Calculated properties

When CaCl2N2 [C2/m] (+0.8% biaxial strain in the (001) plane) is calculated with evGW@r2SCAN, the theoretical bandgap energy is 11.00 eV. When 33R-silicon carbide [R3m] (+3% biaxial strain in the (0001) plane, other dimensions held) is calculated with HSE06, the theoretical bandgap energy is 2.73 eV. As measured, unstrained SiC (33R, R3m) has a band gap of 3.0 eV. We ran PBEsol on AlGa3NbZr [R3m] and found that its mean atomic volume is 15.9 A^3/atom. We ran r²SCAN on ordered Sc0.25Al0.75N [Amm2] (-2.4% uniaxial strain along [010], other dimensions held) and found that its E_strain is 7.553 meV/atom and its uniaxial tensile stress (negative in compression) is -8.684 GPa. We ran r2SCAN+D3(BJ)-ATM on AsNa2S4Sc [P2/m] (remark: without LO-TO splitting) and found that its highest phonon wavenumber at q = 0 (without LO–TO splitting) is 330 cm^-1. We ran r²SCAN on Ca3I2MgPSb [Pm] and found that its mean atomic volume is 31.6 A^3/atom. When Cr3MnIn2 [P4mm] is calculated with r2SCAN+SOC (remark: doubtful), the D(E) averaged from about 0.2 eV below to about 0.2 eV above E_F is 1.166 states/eV per atom, the maximum local spin moment is 3.742 Bohr magnetons and the maximum absolute m_orb over all atomic sites is 0.032 Bohr magnetons. We ran r²SCAN on LiTiRhPb [F-43m] and found that its ε(0) is 35.1. When zinc-blende gallium antimonide (-2% biaxial strain in the (001) plane) is calculated with r²SCAN (remark: without LO-TO splitting), the highest phonon wavenumber at q = 0 (without LO–TO splitting) is 230 cm^-1. In experiments on unstrained GaSb (zinc blende, F-43m), the highest zone-centre phonon is 225.6 cm⁻¹ (Raman scattering). When ordered Ga0.75Al0.25Sb [P-43m] is calculated with PET-OMAD-S (machine-learned potential), the mean atomic volume is 28.7 A^3/atom. We ran mBEEF on η-N2Ti3 [R-3m] (at 15 GPa) and found that its D(E) averaged from about 0.2 eV below to about 0.2 eV above E_F is 0.343 states/eV per atom. We ran LDA on AlBa2O6W [Fm-3m] and found that its D(E) averaged from about 0.4 eV below to about 0.4 eV above E_F is 0.419 states/eV per atom. We ran PET-OMat-S (machine-learned potential) on KRbZrClI3Br2 [P1] and found that its mean atomic volume is 41.6 A^3/atom. When CoCuInTi [F-43m] is calculated with PET-OMat-S (machine-learned potential), the ΔH_f is -0.15 eV per atom. We ran HISS on α-boron [R-3m] (-2.4% biaxial strain in the (0001) plane) and found that its theoretical bandgap energy is 1.78 eV. In experiments on unstrained B (β, R-3m), the band gap is 1.53 eV (direct). We ran r²SCAN on TaV [P4/nmm] (on the lattice of VW) and found that its bulk resistivity at room temperature is 23.7 μΩ-cm. We ran PBEsol on Br5In2K3 [I4/mmm] and found that its mean atomic volume is 34.6 A^3/atom. We ran r2SCAN+D3(BJ) on ZnSnS3 [R-3] and found that its mean atomic volume is 21.2 A^3/atom. We ran r²SCAN on Ag2Cl6NaSc [R-3] (-2% uniaxial strain along [1-100]) and found that its ε(0) is 9.7. When As2Rb4Zn [R-3m] is calculated with LDA, the mean atomic volume is 37.4 A^3/atom. When ordered BaHf0.5Ti0.5RhSb2 [C222] is calculated with PBEsol (remark: without LO-TO splitting), the highest phonon wavenumber at q = 0 (without LO–TO splitting) is 278 cm^-1. We ran r2SCAN+D3(BJ) on orthorhombic copper germanate (-1.5% uniaxial strain along [010]) (remark: not the ground state) and found that its longest O–neighbour distance in the first coordination sphere is 1.924 Å and its average lateral strain is 0.515 %. When ordered InAs0.875Sb0.125 [P-4m2] is calculated with PET-OMat-S+D3(BJ) (machine-learned potential) (remark: without LO-TO splitting), the highest phonon wavenumber at q = 0 (without LO–TO splitting) is 217 cm^-1. We ran r²SCAN on Rb2CdF4 [I4/mmm] (-0.8% biaxial strain in the (001) plane) and found that its a-axis length is 4.375 Å, its unit cell dimension c is 13.98 Å, its mass density is 4.460 g/cm3, its mean NN distance is 2.353 Å, its shortest Cd–X distance (X in the first shell) is 2.188 Å and its longest Cd–neighbour distance in the first coordination sphere is 2.223 Å. In the lab, unstrained Rb2CdF4 (K2NiF4 type, I4/mmm) shows a = 4.414, c = 13.98 Å. When Pb5Si2Sn [Amm2] is calculated with HISS, the theoretical bandgap energy is 0.00 eV. We ran HSE06 on CuGaSn [F-43m] (remark: doubtful: it includes the strain energy of another functional's geometry) and found that its ΔH_f is -0.01 eV per atom. We ran r²SCAN on Na2InGaTe4 [I-42m] and found that its theoretical bandgap energy is 0.81 eV. When CuP3Si2 [Imm2] is calculated with PBEsol, the bulk modulus B is 105 GPa. When tin(IV) fluoride [I4_1md] is calculated with PBEsol (remark: doubtful), the mean atomic volume is 13.9 A^3/atom. In the lab, SnF4 (I4/mmm) shows a volume of 13.01 Å³/atom (diffraction). We ran PBEsol on Cs2RbKCl2F2 [P2/m] and found that its one-third of the trace of the high-frequency dielectric tensor is 2.319 and its long-wavelength refractive index n_∞ averaged over polarisation directions is 1.523. We ran MGGAC on ε-titanium monoxide (-2.4% biaxial strain in the (10-10) plane, other dimensions held) and found that its D(E) averaged from about 0.2 eV below to about 0.2 eV above E_F is 0.082 states/eV per atom. We ran HSE06 on Co2GaY3 [P4/mmm] and found that its bulk modulus B is 68 GPa.